DFT results

| formula | space group | system | functional | remark | result | experimental value |
|---|---|---|---|---|---|---|
| trigonal tungsten vanadium carbide (WV$_{3}$C$_{4}$) | P$\bar{3}$m1 | - | PBEsol | - | average volume per atom 9.4 Å³/atom | - |
| BaAl2 | Fd-3m | - | revTPSS | - | average volume per atom 24.9 Å³/atom | - |
| Y2GeSnO7 | Cm | - | MACE-MPA-0 (machine-learned potential) | without LO-TO splitting | highest phonon wavenumber at q = 0 (without LO–TO splitting) 809 cm⁻¹ | - |
| tetragonal Al$_{2}$GaBAs$_{4}$ | P$\bar{4}$2m | - | HSE06@PBE | - | calculated band gap E$_{g}$ 1.17 eV | - |
| rhombohedral PbZnSeTe | R3m | - | LDA | - | calculated lowest direct bandgap 1.164 eV | - |
| trigonal Ge$_{2}$BiGaSe$_{5}$ | P3m1 | - | r2SCAN+rVV10 | - | near-Fermi-level density of states (DOS, window half-width ≈ 0.2 eV) 0.292 states/eV per atom | - |
| hexagonal vanadium selenide (VSe) | P6$_{3}$/mmc | - | PBE | not the ground state | D$_{calc}$ 6.060 g/cc; average nearest-neighbor distance 2.613 Å; unit cell dimension a 3.761 Å; c lattice constant 5.812 Å; mean bond length between the Se site and its 6 nearest neighbours 2.613 Å | a = 3.66, c = 5.988 Å (powder) |
| cubic BaTiO$_{3}$ | Pm$\bar{3}$m | - | PBE | - | average high-frequency dielectric constant 6.574; long-wavelength index of refraction (isotropic average) 2.564; Δn (n$_{e}$ − n$_{o}$) 0.000 | refractive index 2.4 (cubic perovskite, single crystal, paraelectric phase); BaTiO3 (P4mm): electronic permittivity 5.8 (from n squared), size of the birefringence 0.064 (single crystal, at 600 nm) |
| trigonal CaPb$_{2}$AsBi | P3m1 | - | PET-OMAD-S (machine-learned potential) | - | isotropic shear modulus μ (Hill approximation) 4.59 GPa; aggregate Young's modulus Y (VRH) 13.21 GPa; C$_{11}$ 44.54 GPa; C$_{12}$ 42.40 GPa; C$_{13}$ 30.26 GPa; C$_{33}$ 43.28 GPa | - |
| hexagonal Mn$_{3}$Ni$_{3}$AsP$_{2}$ | P$\bar{6}$ | - | SevenNet-l3i5 (machine-learned potential) | not the ground state | ΔH$_{f}$ -0.50 eV per atom | - |
| rhombohedral NaClF$_{2}$ | R$\bar{3}$m | - | PBEsol+D3 | - | average volume per atom 15.2 Å³/atom | - |
| beta-Li3PO4 | Pmn21 | at 3 GPa | PET-OMat-S+D3(BJ) (machine-learned potential) | - | average volume per atom 9.2 Å³/atom | Li3PO4 (Pmn21) at ambient pressure: volume 9.72 Å³/atom (diffraction) |
| tetragonal Sc$_{2}$V$_{2}$GeSi | P4mm | under uniaxial strain of +2% in the [100] direction, other dimensions fixed | PET-OMat-S (machine-learned potential) | - | strain-induced change in total energy 2.511 meV atom⁻¹; axial stress under uniaxial loading (tensile positive) 2.342 GPa | - |
| tetragonal Zr-Al compound ZrAl$_{3}$ | I4/mmm | lattice parameters set to TiAl$_{3}$ values | PBE | without LO-TO splitting | highest phonon wavenumber at q = 0 (without LO–TO splitting) 377 cm⁻¹ | - |
| rock salt CdS | - | - | r2SCAN | - | calculated lowest direct bandgap 2.327 eV | CdS (P63mc): band gap 2.4 eV (295 K) |
| monoclinic Sn$_{2}$Si$_{3}$Ge$_{5}$ | Cm | - | PET-OMAD-S (machine-learned potential) | without LO-TO splitting | highest phonon wavenumber at q = 0 (without LO–TO splitting) 442 cm⁻¹ | - |